Calculated properties

GGA-PBEsol gives Fe₃PtPd₄ (Pmmm, #47) (in the Fe₃PtNi₄ lattice) a net moment of 1.23 μB per atom.

optB86b-vdW gives ZrRu2Sn (Fm-3m) a Poisson's ratio (Hill average) of 0.280, a longitudinal speed of sound in a polycrystal of 5.818 km/s, a transverse speed of sound in a polycrystal of 3.216 km/s and an elastic Debye temperature of 417.8 K.

TM predicts that Mg3MoO6 (C2/m) (remark: doubtful: it includes the strain energy of another functional's geometry) has an energy of formation of -2.42 eV per atom.

GGA-PBEsol gives Ca₄CdPb₂ (R-3m, #166) a volume of 31.2 Å³ per atom.

Measurements on unstrained Ta3B4 (Immm) find a volume of 10.30 Å³/atom (diffraction). r²SCAN predicts that Ta₃B₄ (Immm, #71) (-0.75% axial strain in the [001] direction) has a volume of 10.3 Å³ per atom.

HSE06+D3 predicts that C2H12Ga2N2 (P21/c) (+0.75% shear strain between [001] and [010]) has a mean distance to the nearest neighbour of 1.228 Å, a shortest distance from Ga to its first shell of neighbours of 1.569 Å and a longest distance from Ga to its first shell of neighbours of 1.584 Å.

r²SCAN+D3(BJ) predicts that C₄H₄N₈ (P2₁/c, #14) (external pressure of 6 GPa) (remark: doubtful) has a mean electron mass of 1.27 electron masses.

SevenNet-0+D3(BJ) (machine-learned potential) gives H₄GeNBr₃ (R3, #146) an elastic constant C44 of 3.62 GPa and a Poisson's ratio (Hill average) of 0.374.